{"compound": "intermetallic Ni₃Ag", "space_group": "Fm3̄m, no. 225", "method": "LAK", "net magnetic moment [μB/atom]": 0.48}
{"compound": "Si₂SbAsTe₅", "space_group": "P3m1, no. 156", "system": "P3m1 ordering, 10% unlike pairs", "method": "r²SCAN", "remark": "doubtful: it includes the strain energy of another functional's geometry", "formation energy [eV/atom]": 0.11}
{"compound": "Zr₅CN₄", "space_group": "C2/m, no. 12", "method": "r²SCAN", "volume [Å³/atom]": 12.3}
{"compound": "lithium fluoride (LiF)", "system": "+1.6% axial strain in the [001] direction", "lab value": "unstrained LiF (Fm-3m): refractive index = 1.3921 (at 587.56 nm, 293 K); unstrained LiF (rock salt, Fm-3m): electronic permittivity = 1.92", "method": "DFT-LDA", "lowest optical phonon at the zone centre (negative if imaginary) [cm⁻¹]": 299.9, "mean electronic relative permittivity": 2.116, "long-wavelength refractive index (mean over directions)": 1.454, "birefringence (extraordinary less ordinary index)": 0.004}
{"compound": "NbTi3O8", "space_group": "C2/m", "system": "-1.2% biaxial strain in the (001) plane", "method": "GGA-PBE", "volume [Å³/atom]": 10.9}
{"compound": "yttrium lutetium aluminum oxide YLuAl₂O₆", "space_group": "I4̄2m, no. 121", "system": "at p = 5 GPa", "method": "GGA-PBE", "remark": "without LO-TO splitting", "highest zone-center phonon frequency [cm-1]": 804}
{"compound": "L10 PtFe", "space_group": "P4/mmm, no. 123", "lab value": "net moment = 1.7 μB/atom", "method": "r²SCAN", "remark": "not the ground state", "net magnetic moment [μB/atom]": 0.00}
{"compound": "Ta₂PSbS₂", "space_group": "Cm, no. 8", "method": "GGA-PBE", "volume [Å³/atom]": 19.5}
{"compound": "tantalum niobium phosphide TaNb₂P₃", "space_group": "Cmmm, no. 65", "method": "GGA-PBEsol", "formation energy [eV/atom]": -0.65}
{"compound": "R8 tin", "method": "PBEsol+D3(BJ)", "density of states within about 0.2 eV of the Fermi level [states/eV per atom]": 0.205}
{"compound": "intermetallic NbFe₆Sn₆", "space_group": "P6/mmm, no. 191", "method": "GGA-PBEsol", "net magnetic moment [μB/atom]": 1.02}
{"compound": "intermetallic Ru₂Co₃Ni₃", "space_group": "P4̄m2, no. 115", "method": "SevenNet-l3i5 (machine-learned potential)", "shear modulus (Hill average) [GPa]": 104.1, "Young's modulus (Hill average) [GPa]": 272.4, "elastic constant C11 [GPa]": 315.9, "elastic constant C12 [GPa]": 202.9, "elastic constant C13 [GPa]": 193.7, "elastic constant C33 [GPa]": 318.2}
{"compound": "copper scandium telluride CuScTe₂", "space_group": "R3̄m, no. 166", "method": "rSCAN", "calculated smallest direct gap [eV]": 0.880}
{"compound": "CuAlNCl", "space_group": "R3m, no. 160", "method": "GGA-PBEsol", "formation energy [eV/atom]": -0.05}
{"compound": "sodium manganese antimonide NaMnSb", "space_group": "P4/nmm, no. 129", "lab value": "ordered moment = 4.08 μB (PbFCl type, for Mn, extrapolated to 0 K)", "method": "GGA-PBE", "remark": "not the ground state", "density of states within about 0.2 eV of the Fermi level [states/eV per atom]": 0.625, "spin polarisation near the Fermi level [%]": -25.56, "largest spin moment on one atom [μB]": 3.698}
{"compound": "1T-SnSe2", "space_group": "P-3m1", "system": "+2% biaxial strain in the (0001) plane, other dimensions held", "method": "vdW-DF", "remark": "without LO-TO splitting", "highest zone-center phonon frequency [cm-1]": 213}
{"compound": "NbSiC2", "space_group": "P-3m1", "method": "GGA-PBEsol", "volume [Å³/atom]": 11.6}
{"compound": "VMoGeSi₃", "space_group": "Amm2, no. 38", "method": "DFT-LDA", "calculated band gap [eV]": 0.00}
{"compound": "Se₃Cl₂", "space_group": "P2₁/c, no. 14", "method": "r²SCAN+D3(BJ)", "remark": "doubtful", "hole mass (harmonic mean over directions) [m_e]": 1.805}
{"compound": "tin molybdenum telluride SnMo₃Te₈", "space_group": "Pm, no. 6", "method": "rVV10", "density of states within about 0.4 eV of the Fermi level [states/eV per atom]": 0.530}
{"compound": "sodium tantalum niobium oxide Na₂TaNbO₆", "space_group": "Amm2, no. 38", "method": "SevenNet-0 (machine-learned potential)", "volume [Å³/atom]": 17.2}
{"compound": "hafnium vanadium nitride Hf₂VN₃", "space_group": "P3̄m1, no. 164", "system": "in the Hf₂ZrN₃ lattice", "method": "GGA-PBE", "mean distance to the nearest neighbour [Å]": 2.264, "mean distance from the V site to its 6 nearest neighbours [Å]": 2.245}
{"compound": "zinc metastannate (ZnSnO₃)", "space_group": "R32, no. 155", "method": "DFT-LDA", "lowest optical phonon at the zone centre (negative if imaginary) [cm⁻¹]": 121.5}
{"compound": "BaCrSb2", "space_group": "I4/mmm", "method": "GGA-PBEsol", "net magnetic moment [μB/atom]": 0.00}